Calculations on Sr3PdBi2 (Pnma) with r2SCAN meta-GGA yield a volume of 33.7 Å³/atom.

Calculations on Ca2CuAl4Ge2 (I4/mmm) with r2SCAN meta-GGA yield a volume of 19.4 Å³/atom.

With r2SCAN meta-GGA, we obtain for Li2AcPd3 (P6/mmm) a volume of 17.8 Å³/atom.

With r2SCAN meta-GGA, we obtain for monoclinic Sr2SiO4 a volume of 14.0 Å³/atom.

Calculations on Mg2ZnO3 (Immm) with r2SCAN meta-GGA yield a volume of 9.4 Å³/atom.

With r2SCAN meta-GGA, we obtain for MnNi2 (Immm) a volume of 11.4 Å³/atom.

With r²SCAN+rVV10, we obtain for In7GaP8 (F-43m) a volume of 24.8 Å³/atom.

Calculations on alumotantite (AlTaO4) with r2SCAN meta-GGA yield a volume of 10.0 Å³/atom. When AlTaO4 (Pbcn) is measured, the volume is 10.06 Å³/atom (diffraction).

With r2SCAN meta-GGA, we obtain for EuIr2As2 (P4/nmm) a volume of 18.3 Å³/atom.

Calculations on V6Ga2H (I4/mmm) with r2SCAN meta-GGA yield a volume of 12.2 Å³/atom.

With r²SCAN+rVV10, we obtain for InGa2N3 (Cm) a volume of 12.6 Å³/atom.

With r2SCAN meta-GGA, we obtain for BaNi2Si2 (Cmcm) a volume of 19.7 Å³/atom. In the lab, it shows a volume of 19.70 Å³/atom (diffraction).

Calculations on antiperovskite Sc3InN (Pm-3m) with r2SCAN meta-GGA yield a volume of 17.7 Å³/atom. When Sc3InN (Pm-3m) is measured, the volume is 17.60 Å³/atom (diffraction).

Calculations on ZrFe6Ge4 (R-3m) with r2SCAN meta-GGA yield a volume of 13.7 Å³/atom.

With r2SCAN meta-GGA, we obtain for Sc3CuSi2 (Pnma) a volume of 18.4 Å³/atom.

With r2SCAN meta-GGA, we obtain for MnFeAl4 (P4/mmm) a volume of 13.3 Å³/atom.

With r2SCAN meta-GGA, we obtain for TiNb3C4 (Cmmm) a volume of 11.0 Å³/atom.

With r2SCAN meta-GGA, we obtain for Cu2GaAlSe4 (I-4) a volume of 21.7 Å³/atom.

With r²SCAN+rVV10, we obtain for HfTaSe4 (P3m1) a volume of 24.0 Å³/atom.

Calculations on aluminate sodalite Cd4Al6O12Te with r2SCAN meta-GGA yield a volume of 15.7 Å³/atom.

Calculations on Au3In (Pmmn) with r2SCAN meta-GGA yield a volume of 18.4 Å³/atom. Experiment gives it a volume of 17.98 Å³/atom (diffraction).

With r2SCAN meta-GGA, we obtain for YScO3 (Pnma) a volume of 12.2 Å³/atom.

Calculations on Sc2O3 (R-3c) with r2SCAN meta-GGA yield a volume of 11.7 Å³/atom. When Sc2O3 (Ia-3) is measured, the volume is 11.89 Å³/atom (296 K, diffraction).

With r2SCAN meta-GGA, we obtain for Ba2CaO3 (P-3m1) a volume of 18.6 Å³/atom.